[r2SCAN] TiNb3C3 [R3m], neutral N interstitial, 28-atom cell, from the pure elements: ΔEf = -3.07 eV
[HSE06] Rh₇Ta [Fm3̄m, #225], Ru substitutional on Rh (next to 12 Rh), site fraction 1/28: DOS near EF (about ±0.4 eV) = 0.687 states/eV per atom
[r²SCAN+SOC] Sr2Au2Sb [Immm], (100) surface, 11.4 Å film: surface energy = 0.67 J m-2
[HSE06] Ge₂SiC [Pm, #6], Ga substitutional on Si (next to 3 C), site fraction 1/6: DOS near EF (about ±0.4 eV) = 0.058 states/eV per atom
[r2SCAN] WTiN₂ [P3m1, #156], neutral N-site vacancy (next to 4 Ti), 32-atom supercell: DOS near EF (about ±0.4 eV) = 0.565 states/eV per atom
[HISS] Ca₃Sr₂Ba₄ [C2/m, #12], (010) face, t_film = 4.7 Å (remark: doubtful: it includes the strain energy of another functional's geometry): surface energy = 0.33 J m-2
[HSE12+SOC] HgCd₂Se₂Te [Imm2, #44], (100) face, t_film = 11.0 Å: computed Eg^dir = 1.632 eV
[PBEsol] In₂Cu₂PdPtZr₂ [P4̄m2, #115], Fe substitutional on Cu (site 1 of 2), site fraction 1/8: DOS near EF (about ±0.4 eV) = 0.446 states/eV per atom, electron spin polarization in an energy window around EF = -1.46 %, net magnetic moment of the simulation cell (spin only) = 2.136 μB, maximum site-projected spin moment = 2.050 μB
[LDA] In₄N₃P [P3m1, #156], neutral In-site vacancy (site 2 of 4), 32-atom supercell: DOS near EF (about ±0.4 eV) = 0.244 states/eV per atom
[SevenNet-0 (machine-learned potential)] Sn₃Ni₂RhLa₃ [P6̄2m, #189]: volume = 22.6 A^3/atom
[r2SCAN] Zn₁₀Ti₅Zr₃Hf₂ [I4mm, #107]: DOS near EF (about ±0.4 eV) = 0.555 states/eV per atom, mixing energy relative to HfZr₄Zn₅ and HfTi₄Zn₅ in the P4/mmm structure = 10.22 meV/atom
[HSE12+SOC] Au₂CaSi₂ [I4/mmm, #139]: computed Eg = 0.00 eV
[HSE06] Y₄Ba₃O₉ [R3, #146], Er substitutional on Y (site 2 of 4), site fraction 1/8 (remark: doubtful): computed largest energy gap near the Fermi level = 4.934 eV [experiment: undoped Y4Ba3O9 (R3): band gap = 5.59 eV (powder, diffuse reflectance)]
[HSE06] RhAgRb₂Cl₆ [Fm3̄m, #225], (110) face, t_film = 14.0 Å: computed Eg = 1.80 eV
[PET-OMAD-S+D3(BJ) (machine-learned potential)] Zr₃Hf₃S₂Se₁₀ [Cm, #8]: E_form = -1.38 eV per atom
[PET-MAD-S 1.6 (machine-learned potential)] ZnSrLiF₆ [P312, #149]: lowest zone-center optical phonon frequency (negative if imaginary) = 87.28 cm-1
[rev-vdW-DF2] YPtSi [Pnma], neutral Y interstitial, 24-atom cell: DOS near EF (about ±0.4 eV) = 0.413 states/eV per atom
[MACE-MPA-0 (machine-learned potential)] GaNi₂Mg [P4/mmm, #123], (110) face, t_film = 4.1 Å: surface energy = 1.09 J m-2
[HSE06] Ag₂Ca₃ [P4/mbm, #127], (100) face, t_film = 12.0 Å: work function = 2.93 eV
[HSE06] tetragonal BaO₂, Sc substitutional on Ba, 8.33% Sc substitution: unit-cell parameter a = 3.807 angstrom, c-axis lattice parameter = 6.795 angstrom, average distance from the dopant site to its 10 nearest neighbors = 2.521 angstrom, change in average atomic volume = -0.870 %
[rVV10] YBr₃ [R3̄, #148], 2D sheet, thickness of 3 layers: reciprocal of the direction-averaged inverse hole effective mass = 4.044 m_e
[LDA] IrRu₂O₆, (0001)-oriented film, ≈8-Å-thick layer, film plane {111} in the underlying cubic frame, outermost O exchanged for Se: magnetization M = 0.33 μB/atom
[HSE06] Cu2PdCo4Pt [P4/mmm]: DOS near EF (about ±0.4 eV) = 0.391 states/eV per atom, electron spin polarization in an energy window around EF = -49.36 %, maximum site-projected spin moment = 2.255 μB
[HSE06] Fe5Si3 [P63/mcm], V substituting for Fe (8-fold site), 1 in 20: DOS near EF (about ±0.4 eV) = 0.240 states/eV per atom, electron spin polarization in an energy window around EF = -23.38 %, net magnetic moment of the simulation cell (spin only) = 39.94 μB, maximum site-projected spin moment = 2.603 μB
[GW (G₀W₀@r²SCAN)] Ca2AsI [R-3m], (11-20) surface, 4.3 Å film: computed Eg = 3.12 eV
[r2SCAN] Fe₂Mn₄GeSi [P4̄m2, #115], neutral Ge-on-Mn antisite (site 1 of 3), 32-atom supercell: average outward movement of the atoms coordinating the defect site = -0.092 angstrom, displacement d_max of the most displaced host atom = 0.137 angstrom
[MACE-MPA-0 (machine-learned potential)] TiAlCoCu2 [Cmcm]: transverse elastic wave velocity in the polycrystal = 3.033 km s⁻¹, elastic Debye temperature θD = 432.1 K
[LDA] NaIO₃ [Pnma, #62], (100) face, t_film = 9.6 Å (remark: doubtful: it includes the strain energy of another functional's geometry): surface energy = 0.52 J m-2
[HSE06] Zn2GeSiN4 [I-4], Sn substituting for Ge, 1 in 4 (remark: doubtful: it includes the strain energy of another functional's geometry): energy of substitution = 1.49 eV
[rev-vdW-DF2] open-framework Si (Si24), S substitutional (site 1 of 3), site fraction 1/60: computed ε(lowest unoccupied) − ε(highest occupied) = 0.000 eV
[r2SCAN] Au₂ScY₂ [P4/mbm, #127]: E_form = -0.76 eV per atom
[r2SCAN] Ir4Co, (0001) film, about 11 Å thick ({111} on the underlying cubic axes), with Rh for the outermost Ir: magnetization M = 0.43 μB/atom